* face-centered cubic platinum: GFN1-xTB (tight binding) V/N 17.3 A^3/atom [measured: volume 15.08 Å³/atom (diffraction)]
* PbMgS2 in I4/mcm: PET-OMat-S (machine-learned potential) V/N 22.2 A^3/atom
* Al3P2Sb in P3m1: SevenNet-0 (machine-learned potential) V/N 23.3 A^3/atom
* Ag3 Au3 Sn2 in #25: MACE-MPA-0 (machine-learned potential) V/N 19.6 A^3/atom